DFT results

Within PBEsol, polar orthorhombic ZrO2 is found to have a hole eff. mass (directional harmonic avg.) of 1.921 m₀. Within r2SCAN, Na3Mn2TaO6 (Fddd) is found to have a maximum site-projected spin moment of 4.510 μ_B. Within PBE, c-BAs ((001) plane strained biaxially by +1%, remaining dimensions unchanged) is found to have a calculated direct gap E_g,dir of 3.118 eV. Experiment gives unstrained BAs (zinc blende, F-43m) a smallest direct gap of 4.12 eV (300 K, spectroscopic ellipsometry). Within PBE0+D3(BJ), BaSrHfTiO6 (Pmmm) is found to have a calculated direct gap E_g,dir of 4.816 eV. Within MACE-MPA-0 (machine-learned potential), Pb3ZnS2Se2 (Cm) is found to have a lowest Γ-point phonon frequency excluding acoustic modes (imaginary reported as negative) of 20.97 cm-1. Within PBEsol, RuIr (P4/mmm) is found to have an E_form of 0.0 eV per atom. Within r2SCAN, Ti3Nb2VN6 (Amm2) (biaxially strained by +1.5% in the (001) plane) is found to have a cell length a of 5.359 Å, a unit-cell edge length b of 2.967 Å, a length of lattice vector c of 15.05 Å, a volumetric mass density of 6.446 g/cc, a mean nearest-neighbour (NN) spacing of 2.130 Å and a min. V–1NN distance of 2.099 Å. Within PBEsol, Li2TaNbO6 (P4/m) (20 GPa) (remark: doubtful) is found to have a hole eff. mass (directional harmonic avg.) of 0.704 m₀. BaSrTi2O6 (P4/mmm) (-0.75% uniaxial strain along [001]) was studied in PBE, where its E(ε) − E(0) equals 0.611 meV/atom and its σ (uniaxial, tension positive) equals -1.889 GPa. MgHgTe2 (R3m) was studied in LDA, where its cell volume per atom equals 33 Å³/atom. Within MACE-MPA-0 (machine-learned potential), Ga3Al2NAs4 (R3m) (remark: without LO-TO splitting) is found to have a top zone-centre optical mode of 519 cm-1. Ag3Se2 (P-421m) was studied in LAK (remark: doubtful: it includes the strain energy of another functional's geometry), where its E_form equals -0.1 eV per atom. 3R-MoSe2 (R3m) (biaxially strained by -1.5% in the (0001) plane) was studied in GFN1-xTB (tight binding) (remark: doubtful: it relaxed to a cell whose proportions differ from the given one's by over 8%), where its conduction-band effective mass equals 1.00 m₀. In experiments on MoSe2 (P63/mmc), the electron mass is 0.8 m_e (monolayer). Within PBEsol, In2GaAlS6 (Cm) is found to have a conduction-band effective mass of 0.44 m₀. Within HSE06@PBE, a nanosheet of Hf3S5Te (in-plane strain: +3%, biaxial) is found to have a calculated direct gap E_g,dir of 2.542 eV. Within PBEsol, Co3Fe (Pm-3m) is found to have a D(E) averaged from about 0.2 eV below to about 0.2 eV above E_F of 1.011 states/eV per atom, a mean magnitude of the group velocity on the Fermi surface of 3.204 10⁵ m/s, a spin polarization around the Fermi energy of -66.20 % and a maximum site-projected spin moment of 2.571 μ_B. Ca2SSe (R-3m) was studied in PBEsol, where its volumetric mass density equals 3.328 g/cc, its mean nearest-neighbour (NN) spacing equals 2.869 Å, its cell length a equals 4.069 Å, its length of lattice vector c equals 39.91 Å and its ⟨d⟩ from the Ca site to its 6 NNs equals 2.879 Å. PdCo2Si6 (P-3m1) was studied in PBE, where its D(E) averaged from about 0.2 eV below to about 0.2 eV above E_F equals 0.261 states/eV per atom. Within PBEsol, C14 NbFe2 (biaxially strained by -3% in the (0001) plane) (remark: doubtful) is found to have a cell volume per atom of 12 Å³/atom. Within PBE, Mg2ZnO3 (P-3m1) (under uniaxial strain of +2% in the [0001] direction, other dimensions fixed) is found to have an E(ε) − E(0) of 3.527 meV/atom and a σ (uniaxial, tension positive) of 6.105 GPa. Co7PtPd6 (P4/mmm) was studied in PBE, where its net magnetization equals 1.1 μ_B/atom. MgPbBi2 (P4/mmm) (+2.4% biaxial strain in the (001) plane) was studied in LDA, where its D(E) averaged from about 0.2 eV below to about 0.2 eV above E_F equals 0.472 states/eV per atom and its mean in-plane stress σ_∥ (positive = tensile) equals 0.940 GPa. Within rev-vdW-DF2, Ge2SSe (Pmn21) (biaxially strained by -0.5% in the (010) plane) is found to have a cell length a of 3.766 Å, a unit-cell edge length b of 10.84 Å, a length of lattice vector c of 4.333 Å, a volumetric mass density of 4.814 g/cc, a mean nearest-neighbour (NN) spacing of 2.512 Å and a min. S–1NN distance of 2.445 Å. Within GW (G₀W₀@PBE), Ga2AlAs3 (P3m1) is found to have a calculated energy band gap of 1.8 eV. Within LDA, Bi2TiAlO6 (P4/mmm) (remark: doubtful: it includes the strain energy of another functional's geometry) is found to have an E_form of -2.3 eV per atom. Sr2TiNbO6 (P4/mmm) was studied in SevenNet-0 (machine-learned potential), where its cell volume per atom equals 13 Å³/atom. Within PET-OMat-S (machine-learned potential), PtAl2 (I4/mmm) is found to have a lowest Γ-point phonon frequency excluding acoustic modes (imaginary reported as negative) of 147.0 cm-1. Ga2S2Te (I4/mmm) was studied in PBE+D3, where its D(E) averaged from about 0.2 eV below to about 0.2 eV above E_F equals 0.650 states/eV per atom. NbCrCN (P3m1) was studied in r2SCAN, where its D(E) averaged from about 0.2 eV below to about 0.2 eV above E_F equals 0.190 states/eV per atom and its mean magnitude of the group velocity on the Fermi surface equals 2.691 10⁵ m/s. NbW (Cmmm) was studied in PET-MAD-S 1.6 (machine-learned potential), where its isotropic shear modulus μ (Hill approximation) equals 70.12 GPa, its aggregate Young's modulus Y (VRH) equals 185.5 GPa, its Poisson's ratio (Hill) equals 0.323, its polycrystalline longitudinal sound velocity equals 4.441 km/s, its speed of sound (shear waves, polycrystal) equals 2.272 km/s and its Debye temperature derived from elastic moduli equals 295.2 K. Within PBE, Bi2RuFeO6 (R3) ((0001) plane strained biaxially by -4.5%, remaining dimensions unchanged) is found to have a net magnetization of 0.4 μ_B/atom. Within PBE, Co3Ni2Si10 (C2/m) (+3% uniaxial deformation along [010]) is found to have a cell volume per atom of 13 Å³/atom.